Simulation summary

[hybrid DFT (HSE06)] ordered In0.5Ga2.5NAs2 (space group Pm, No. 6), Bi_As (site 3 of 4), 1 of 8 replaced: theoretical HOMO-LUMO gap = 0.081 eV
[hybrid DFT (HSE06)] NbIrCo2 (space group P4/mmm, No. 123), V_Co⁰, 32-atom cell, chemical potentials of the pure elements (remark: doubtful: it includes the strain energy of another functional's geometry): defect formation energy = 1.85 eV
[hybrid DFT (HSE06)] PdAu8(110) surface (space group I4/mmm, No. 139), 12.2 Å thick film: theoretical band gap E_g = 0.00 eV
[DFT (r2SCAN)] La5Pd2Al (space group Fmmm), Zn substituting for Al, 1 in 4: substitution energy = 0.34 eV
[hybrid DFT (HSE06)] Pt3Si (space group C2/m), (110) surface, 13.6 Å film: theoretical band gap E_g = 0.00 eV
[DFT (LDA)] TiNiCu4Al2 (space group Pmmm, No. 47), Ni_Al⁰ (next to 2 Al, 8 Cu and 2 Ti), cell size N_atoms = 32: average DOS within approximately ±0.4 eV of the Fermi level = 0.629 states/eV per atom
[DFT-PBEsol] Sr2Rh3CuGa4 (space group P-4m2), neutral H interstitial, 30-atom cell, from the pure elements: defect formation energy = -0.03 eV
[DFT (r2SCAN)] Mg4SnSb(101) surface (space group P4/mmm, No. 123), 15.7 Å thick film: theoretical band gap E_g = 0.00 eV
[MS0] Li4Pt3Si (space group R32, No. 155), Bi_Si, 1 of 4 replaced (remark: doubtful: it includes the strain energy of another functional's geometry): substitution energy = 2.52 eV
[vdW-DF2] CoGa2Al6 (space group P31m, No. 157), Al_Ga⁰, cell size N_atoms = 54: average DOS within approximately ±0.4 eV of the Fermi level = 0.390 states/eV per atom
[PBEsol0] FeSi-type RuSi (space group P213), Te substituting for Ru, 1 in 16 (remark: doubtful): theoretical largest E_g near the Fermi energy = 0.213 eV, theoretical HOMO-LUMO gap = 0.000 eV, net magnetic moment of the simulation cell (spin only) = 0.250 μB, maximum atom-resolved spin moment = 0.109 μB; vs experiment: undoped RuSi (P213): band gap = 0.26 eV (electrical transport)
[MACE-MPA-0 (machine-learned potential)] TiPt2S2Se4 (space group P-3m1, No. 164), Ti_Pt⁰, 36-atom cell, chemical potentials of the pure elements (remark: doubtful: it includes the strain energy of another functional's geometry): defect formation energy = -1.39 eV